First-principles data

Within MACE-MPA-0+D3(BJ) (machine-learned potential), Mg<sub>5</sub>ZnO<sub>6</sub> (10-10) (P31m) (14.9 Å film) is found to have a surface energy of 1.70 J/m².
Within SevenNet-0 (machine-learned potential), ilmenite-type ZnSnO<sub>3</sub> is found to have a formation energy of -1.55 eV per atom.
Within MACE-MPA-0 (machine-learned potential), ZrTiO<sub>4</sub> (C2) is found to have a volume of 13.5 Å³ per atom.
Within rSCAN, Li<sub>2</sub>ZnSi<sub>3</sub> (11-20) (P3m1) (8.1 Å film) is found to have a density of states within about 0.2 eV of the Fermi level of 0.240 states/eV per atom.
Within LDA, the neutral point defect Vac<sub>S</sub> (site 4 of 5) in Hf<sub>3</sub>ZrS<sub>5</sub>Se<sub>3</sub> (Pm) (36-atom cell, from the pure elements) (remark: doubtful: it includes the strain energy of another functional's geometry) is found to have a formation energy of 3.77 eV.
Within PBEsol, InGaAsSb (P3m1) (remark: doubtful: it includes the strain energy of another functional's geometry) is found to have an energy of mixing from Ga2AsSb and In2AsSb in the P3m1 structure of 61.61 meV/atom.
zinc-blende GaSb (F-43m) was studied in PBE, where its formation energy equals -0.17 eV per atom. When GaSb (F-43m) is measured, the formation enthalpy is -42 kJ/mol, or -0.22 eV/atom (298 K, thermochemical tables).
An atomically thin sheet of WMoTe<sub>4</sub> (C2/m) (1 layer) was studied in LDA, where its electron effective mass equals 0.44 electron masses.
Within PET-MAD-S 1.6+D3(BJ) (machine-learned potential), the point defect N<sub>S</sub> (next to 3 W) in WMoS<sub>2</sub>Se<sub>2</sub> (P3m1) (1 in 8) is found to have a substitution energy of 1.54 eV.
Within PBEsol, Co<sub>2</sub>Cu (001) (P2/m) (18.2 Å film) is found to have a mean distance to the nearest neighbour of 2.414 Å, a distance between the film's outermost nuclei of 16.24 Å and a shortest distance between two atoms of 2.340 Å.
HfWO<sub>4</sub> (P4/mmm) was studied in PBEsol, where its density of states within about 0.2 eV of the Fermi level equals 0.702 states/eV per atom.
Within PBEsol, a neutral Yb vacancy in NaYbS2 (R-3m) (28-atom cell) (remark: 4f levels left out) is found to have a calculated widest gap near the Fermi level of 2.370 eV and a calculated gap between filled and empty levels of 0.000 eV. As measured, undoped NaYbS2 (R-3m) has an optical gap of 2.7 eV (roughly, at an unstated temperature, by optical absorption).
α-cristobalite SiO<sub>2</sub> (001) (P4<sub>1</sub>2<sub>1</sub>2) (8.8 Å film) was studied in LDA, where its electron affinity equals 3.97 eV. Experiment gives SiO2 (phase not stated) an electron affinity of 0.9 eV.
Within BLYP+D3(BJ), the (100) surface of CdZnTe2 (Pmn21) (9.0 Å film) (remark: doubtful: it includes the strain energy of another functional's geometry) is found to have a surface energy of 0.50 J/m².
Within PET-OMat-S (machine-learned potential), pyrite-type NiS<sub>2</sub> (001) (Pa-3) (5.5 Å film) is found to have a surface energy of 0.21 J/m².
Within rev-vdW-DF2, the point defect Sb<sub>W</sub> in TaWTe<sub>4</sub> (P-6m2) (1 in 4) (remark: doubtful) is found to have a density of states within about 0.4 eV of the Fermi level of 0.626 states/eV per atom.
InAl<sub>2</sub>GaO<sub>6</sub> (Cm) was studied in PBE, where its volume equals 11.3 Å³ per atom.
Within r²SCAN, BaZnAsF (P4/nmm) is found to have a calculated widest gap near the Fermi level of 0.588 eV and a calculated gap between filled and empty levels of 0.588 eV.
The neutral point defect Vac<sub>As</sub> in SC16 GaAs (32-atom cell) was studied in PBEsol, where its mean outward shift of the defect site's first shell of neighbours equals -0.352 Å and its largest shift of a host atom equals 0.950 Å.
RhCo<sub>2</sub> (P-3m1) was studied in PBE, where its formation energy equals 0.07 eV per atom.
Within r²SCAN, a neutral Hf vacancy in CdHfO3 (R3c) (70-atom cell, from the pure elements) (remark: doubtful: it includes the strain energy of another functional's geometry) is found to have a formation energy of 18.02 eV.
The neutral point defect Sn<sub>Si</sub> (site 5 of 8) in Si<sub>8</sub>Ge<sub>7</sub>Sn (Cm) (48-atom cell, from the pure elements) was studied in LDA (remark: doubtful: it includes the strain energy of another functional's geometry), where its formation energy equals -0.07 eV.
Within PBE, TaVN<sub>2</sub> (11-20) (P-6m2) (4.3 Å film) is found to have a work function of 3.94 eV.
Within PBE, Ta<sub>2</sub>NbN<sub>3</sub> (010) (Amm2) (4.4 Å film) is found to have a calculated band gap of 0.00 eV.